HSE predicts that an ultrathin sheet of HfSnS₄ (C2/m) (1-layer-thick film) has a CBM depth below vacuum of 6.09 eV. GGA-PBE predicts that the (010) face of Cd₄SSe₃ (Cm) (film 8.7 angstroms in thickness) has a CBM depth below vacuum of 4.32 eV. PBEsol+D3(BJ) gives the (112̄0) face of ZnHgTe₂ (R3m) (film 4.5 angstroms in thickness) a CBM depth below vacuum of 3.53 eV. r2SCAN+D3(BJ) predicts that an ultrathin sheet of WSSe (Cm) (2-layer-thick film) (remark: doubtful) has a CBM depth below vacuum of 3.87 eV. r2SCAN+D3(BJ) predicts that a sheet of CdCl2 (R-3m) (1 layer) has a CBM depth below vacuum of 3.79 eV. rev-vdW-DF2 predicts that an ultrathin sheet of SnGeS₂ (Pmc2₁) (2-layer-thick film) (remark: doubtful) has a CBM depth below vacuum of 3.32 eV. GGA-PBE gives the (112̄0) face of TaWCO (P3m1) (film 6.1 angstroms in thickness) a CBM depth below vacuum of 4.03 eV. PBE+D3(BJ) gives the (110) surface of stishovite (SiO2) (P42/mnm) (5.9 Å film) a CBM depth below vacuum of 3.88 eV. In the lab, SiO2 (amorphous) shows an electron affinity of 0.9 eV (298 K). r²SCAN predicts that the (110) face of roquesite (copper indium sulfide) (film 9.9 angstroms in thickness) has a CBM depth below vacuum of 4.40 eV. In experiments on CuInS2 (chalcopyrite, I-42d), the electron affinity is 4.04 eV. GGA-PBEsol predicts that the (100) face of hafnium germanate (I4̄m2) (film 7.7 angstroms in thickness) has a CBM depth below vacuum of 3.94 eV. WC predicts that the (001) surface of BaAg2SnS4 (I222) (12.5 Å film) has a CBM depth below vacuum of 4.25 eV. r²SCAN predicts that the (001) surface of WRuO4 (P-421m) (11.3 Å film) has a CBM depth below vacuum of 5.35 eV. r2SCAN+rVV10 predicts that a sheet of SnO (Pmn21) (1 layer) has a CBM depth below vacuum of 2.83 eV. Measurements on SnO (P4/nmm) find an electron affinity of 3.8 eV (printed film about 4 nm thick, UPS). optB88-vdW gives a sheet of CdH2O2 (P-3m1) (4 layers) a CBM depth below vacuum of 2.71 eV. r²SCAN gives the (001) surface of rock-salt SnSe (Fm-3m) (12.0 Å film) a CBM depth below vacuum of 3.57 eV. In experiments on SnSe (orthorhombic (GeS-type, Pnma)), the electron affinity is 4.03 eV ((100) face, photoemission plus optical absorption). r²SCAN predicts that the (0001) surface of beta-Sn3N4 (P63/m) (5.2 Å film) has a CBM depth below vacuum of 5.73 eV. r2SCAN+D3(BJ) gives a sheet of WMoS2Te2 (Cm) (3 layers) a CBM depth below vacuum of 3.92 eV. PBE+D3(BJ) gives an ultrathin sheet of InGaS₂ (R3m) (4-layer-thick film) (remark: doubtful) a CBM depth below vacuum of 5.51 eV. r²SCAN gives the (100) face of thorium oxysulfide (P4/nmm) (film 9.8 angstroms in thickness) a CBM depth below vacuum of 2.79 eV. GGA-PBE gives the (100) face of HZO (P2₁) (film 15.1 angstroms in thickness) a CBM depth below vacuum of 3.67 eV. r²SCAN predicts that the (100) face of hafnium oxide (P4₂/nmc) (film 7.2 angstroms in thickness) has a CBM depth below vacuum of 1.94 eV. As measured, HfO2 (phase not stated) has an electron affinity of 2.7 eV. DFT-LDA gives the (100) face of Zn₄Se₂TeS (I4̄2m) (film 14.2 angstroms in thickness) a CBM depth below vacuum of 4.29 eV. LAK predicts that the (110) surface of SnGe5 (C2/m) (7.9 Å film, hydrogen-capped) has a CBM depth below vacuum of 3.22 eV. GGA-PBE gives the (11-20) surface of In2Ga2AlAs5 (R3m) (8.4 Å film) a CBM depth below vacuum of 3.97 eV.